Calculated properties

KZnCoH<sub>6</sub> (space group P312, #149) / hybrid DFT (HSE06) / theoretical smallest direct gap 3.734 eV
Fe<sub>2</sub>Co<sub>3</sub>Pt (space group P-3m1, #164), +1.2% strain applied along the [0001] axis / DFT-PBEsol / mean transverse strain -0.252 %
tetragonal BeAg2SnSe4 (space group I-42m), +2% biaxial strain in the (001) plane, other dimensions held / hybrid DFT (HSE06) / theoretical smallest direct gap 0.669 eV
SrIn<sub>2</sub>As<sub>2</sub> (space group R-3m, #166), using the SrAl<sub>2</sub>As<sub>2</sub> cell parameters / DFT-PBEsol (remark: doubtful: the gap is so narrow that the bands may be inverted) / electron effective mass 0.05 m_e
SnPtO<sub>4</sub> (space group Cmmm, #65), biaxial ε<sub>∥</sub> = +0.75%, (100) plane / HSEsol / theoretical band gap 1.5 eV
MnCr<sub>6</sub>Al<sub>6</sub> (space group Immm, #71) / DFT-PBEsol (remark: doubtful) / formation energy 0.1 eV/atom
Bi2Se3 (space group R-3m), at 2 GPa / DFT (LDA) / volume 26 Å³/atom [experiment: Bi2Se3 (R-3m) at ambient pressure: volume = 28.38 Å³/atom (diffraction)]
K<sub>2</sub>Ti<sub>4</sub>O<sub>9</sub> (space group C2/m, #12), at 16 GPa / SevenNet-l3i5 (machine-learned potential) / volume 12 Å³/atom